Simulation summary

Q: What does DFT-HSE06 give for CoCu5 [#65] (at 5 GPa) (remark: doubtful)?
A: The mean atomic volume is 11.7 Å^3/atom.

Q: What does DFT-PBEsol give for V4CuNi3 [#42]?
A: The mean atomic volume is 11.6 Å^3/atom.

Q: What does vdW-DF3-opt1 give for selenium [#221]?
A: The mean atomic volume is 21.8 Å^3/atom.
Experiment gives Se (P21/c) a volume of 29.81 Å³/atom (299 K, diffraction).

Q: What does DFT-HSE06 give for Hg4SnTe4Se [#8]?
A: The mean atomic volume is 35.4 Å^3/atom.

Q: What does EAM (force field) give for Pt3Ag5 [#65]?
A: The mean atomic volume is 15.6 Å^3/atom.

Task: estimate the DFT-r2SCAN result for TiRuSi [#62] (+1% uniaxial strain along [010]).
Answer: mean atomic volume 14.5 Å^3/atom
Experiment gives unstrained TiRuSi (Ima2) a volume of 14.16 Å³/atom (diffraction).

Q: What does DFT-PBEsol give for Ag2CuAsSe4 [#5]?
A: The mean atomic volume is 23.7 Å^3/atom.

Task: estimate the rev-vdW-DF2 result for Bi3SbS2Te4 [#160].
Answer: mean atomic volume 31.0 Å^3/atom